Calculated properties

Calculations on Ca1 Mg2 Sb2 (#164) (P = 8 GPa) with DFT-LDA yield a V/N of 23.4 Å^3/atom. Experimentally, Ca1 Mg2 Sb2 (P-3m1) at ambient pressure has a volume of 28.51 Å³/atom (diffraction).
Calculations on Ir2 Rh1 V1 (#123) (-1% (110) biaxial strain) with PET-OMAD-S (machine-learned potential) yield a strain energy of 5.559 meV per atom and an average in-plane stress (tensile positive) of -6.715 GPa.
Calculations on L12 TiPt3 (P = 8 GPa) with MS-PBEl yield a D(E) averaged from about 0.2 eV below to about 0.2 eV above EF of 0.327 states/eV per atom and an avg. Fermi velocity vF of 3.138 10⁵ m/s.
Calculations on In4 S1 Se1 (#12) ((001) in-plane biaxial strain of +2%, no out-of-plane cell relaxation) with AM05 yield a D(E) averaged from about 0.2 eV below to about 0.2 eV above EF of 0.284 states/eV per atom.
With HISS, we obtain for CdHOBr (P63mc) (+4.5% biaxial strain in the (0001) plane) a calculated minimum direct band gap of 3.550 eV.
Calculations on Ge2 Pb1 Si7 (#160) with DFT-LDA yield a calculated bandgap of 0.00 eV.
With DFT (PBEsol), we obtain for KBaHgSb (F-43m) a single-crystal elastic constant C44 of 19.15 GPa, an isotropic Poisson ratio (VRH) of 0.242, an aggregate compressional wave velocity VP of 2.808 km/s, a polycrystalline shear wave velocity of 1.637 km/s and an elastic Debye temperature θD of 166.6 K.
Calculations on Mn2CoAl (F-43m) (+1.5% shear strain between [110] and [001]) with DFT (PBEsol) (remark: doubtful) yield a maximum local spin moment of 2.393 Bohr magnetons, a strain energy of 1.258 meV per atom and a shear stress component of 2.390 GPa.